{"formula": "lead tetraborate (PbB4O7)", "sg": "Pmn2_1", "xc": "B3LYP", "calculated energy gap [eV]": 6.0}
{"formula": "CoPS3", "sg": "C2/m", "xc": "HSEsol", "calculated energy gap [eV]": 2.7}
{"formula": "topaz-OH (Al2SiO4(OH)2)", "sg": "Pnma", "xc": "r2SCAN0", "calculated energy gap [eV]": 9.0}
{"formula": "Sr2CuO2Br2", "sg": "I4/mmm", "xc": "r2SCANh", "calculated energy gap [eV]": 2.0}
{"formula": "Tm2CdS4 thiospinel", "xc": "r2SCANh", "remark": "4f levels left out", "calculated energy gap [eV]": 2.2, "observed": "band gap 2.4 eV (spinel)"}
{"formula": "orthorhombic palladium diselenide", "sg": "Pbca", "case": "at the r²SCAN equilibrium geometry", "xc": "DD-r2SCANH with spin-orbit coupling", "calculated energy gap [eV]": 0.8, "observed": "band gap 0.5 eV (layered pentagonal, optical transmission and reflection)"}
{"formula": "inverse spinel magnesium ferrite", "sg": "Imma", "case": "r2SCAN+U relaxed structure", "xc": "G0W0 from HSE06 with spin-orbit coupling", "calculated energy gap [eV]": 3.6}
{"formula": "Cs2Hg6S7", "sg": "P4_2nm", "xc": "B3LYP", "calculated energy gap [eV]": 1.6, "observed": "band gap 1.65 eV"}
{"formula": "BiCdO2Cl", "sg": "P2_1/m", "xc": "r2SCAN+D4", "calculated energy gap [eV]": 3.5}
{"formula": "LiGaS2", "sg": "Pna21", "case": "on the r2SCAN structure", "xc": "G0W0 from r2SCAN, plus r2SCAN's shift by spin-orbit coupling", "calculated energy gap [eV]": 4.9, "observed": "band gap 3.93 eV (300 K, optical absorption)"}
{"formula": "cubic dithallium trioxide", "xc": "HSE06+D3", "calculated energy gap [eV]": 0.4, "observed": "band gap 1.4 eV (degenerate n-type)"}
{"formula": "PdSe", "sg": "P42/mbc", "case": "on the r2SCAN structure", "xc": "r2SCAN0", "calculated energy gap [eV]": 1.6, "observed": "PdSe (B34, P42/m): band gap 0.2 eV (polycrystal, thermal gap, n-type)"}
{"formula": "orthorhombic GeS", "sg": "Pnma", "case": "on the r2SCAN+rVV10 structure", "xc": "HISS", "calculated energy gap [eV]": 1.9, "observed": "band gap 1.77 eV (B16)"}
{"formula": "beta-germanium disulphide", "case": "after r2SCAN+rVV10 structural relaxation", "xc": "CAM-B3LYP", "calculated energy gap [eV]": 6.3, "observed": "GeS2 (amorphous): optical gap 3.07 eV (298 K, Tauc gap)"}
{"formula": "MnGeO3", "sg": "Pbca", "xc": "HSEsol", "calculated energy gap [eV]": 2.6}
{"formula": "tetratitanium heptaoxide (Ti4O7)", "sg": "P-1", "case": "r2SCAN+U relaxed structure", "xc": "B3LYP", "calculated energy gap [eV]": 1.5, "observed": "Ti4O7 (phase not stated): optical gap 0.25 eV (low-temperature phase, absorption onset near 5 um, optical absorption onset)"}